Calculated properties

ScYAlN3 in P-3m1, on the lattice of ScInAlN3 by r2SCAN+SOC => computed energy band gap 0.5 eV
Ga5InPAs5 in Pmm2 by r2SCAN50 => computed energy band gap 3.5 eV
CaSnF6 in P312 by QSGW => computed energy band gap 12.0 eV
AlGaS2Se in Cm by DFT (LDA) => computed energy band gap 1.7 eV
Ga2Al5P4As3 in R3m by DFT-HSE06 => computed energy band gap 1.8 eV
ZnCsI3 in Cmc21, P = 6 GPa by DFT-HSE06 => computed energy band gap 3.7 eV
cubic Hf3N4 in I-43d by DFT (LDA) => computed energy band gap 1.1 eV [experiment: band gap = 2.05 eV (soft X-ray absorption and emission spectroscopy)]
InScY in P4/nmm by DFT-PBEsol => computed energy band gap 0.0 eV
PbCd2Se3 in Imm2, on the lattice of PbCd2S3 by DD-RSH-CAM => computed energy band gap 2.0 eV
AgScSe2 in R-3m by DFT-PBEsol => computed energy band gap 0.8 eV
AlMg2NO2 in Cmc21 by PBE0 => computed energy band gap 5.0 eV
Bi4CaSrO8 in Cm, under biaxial strain of +2.4% in the (100) plane by MGGAC => computed energy band gap 3.3 eV
BaSiF6 in R-3m, +2% [0001] uniaxial strain by DFT-r2SCAN => computed energy band gap 8.7 eV
Pt2TaS5Te in Cm by DFT (LDA) => computed energy band gap 0.0 eV
m-NbLaO4, under biaxial strain of +2% in the (010) plane by r2SCANh => computed energy band gap 5.1 eV [experiment: unstrained NbLaO4 (monoclinic fergusonite, C2/c): band gap = 4.35 eV (powder, UV-vis diffuse reflectance)]
Rh3ZrY2 in P-3m1 by DFT-HSE06 => computed energy band gap 0.0 eV